Simulation summary

compound & symmetry & functional & result & measured \\
\hline
silver lead mercury oxide Ag2PbHg2O4 & P4/nbm & r2SCAN+rVV10 & net spin moment 0.0 μ_B/atom & - \\
CsNaPb2Se3 & P-1 & r2SCAN+rVV10 & net spin moment 0.0 μ_B/atom & - \\
barium samarium telluride BaSm2Te4 & Pnma & r2SCAN+rVV10 & atomic volume 37 A^3/atom & volume 36.07 Å³/atom (diffraction) \\
ErPdSb & F-43m & PBE & atomic volume 24 A^3/atom & - \\
Hg3Cd2O4 & C2/m & r2SCAN & atomic volume 17 A^3/atom & - \\
cesium titanium iodide CsTiI3 & P6_3/mmc & r2SCAN & mass density 4.56 g cm⁻³; cohesive energy 3.14 eV per atom & - \\
iron aluminum molybdenum oxide Fe2AlMoO6 & P1 & r2SCAN+U & E_form -2.1 eV per atom & - \\
thallium iodide TlI & F-43m & PBE & atomic volume 63 A^3/atom & TlI (Pm-3m): volume 36.99 Å³/atom (diffraction) \\
Rb2CrH5 & P4/mmm & r2SCAN & E_form -0.2 eV per atom & - \\
fluorite-type VH2 & - & PBE & shear modulus 93 GPa; elastic modulus (E) 236 GPa & - \\
MnK2Cl2F4 & I4/mmm & r2SCAN+U & mass density 2.44 g cm⁻³; energy above the lowest-energy combination of other phases 9 meV per atom & - \\
Cs2Zn3TeS3 & Cc & r2SCAN+rVV10 & E_form -1.1 eV per atom & - \\
WFeAl4 intermetallic & F222 & r2SCAN & E_form -0.1 eV per atom & - \\
MnGa4P5 & I-4 & r2SCAN & E_form -0.4 eV per atom & - \\
potassium cobalt selenide K2CoSe2 & Ibam & r2SCAN & net spin moment 0.0 μ_B/atom & - \\
MnPO4 & Cmcm & r2SCAN & mass density 3.85 g cm⁻³; cohesive energy 5.27 eV per atom; DOS at E_F 0.02 per eV per atom & MnPO4 (purpurite, Pnma): density 3.4 g/cm³ \\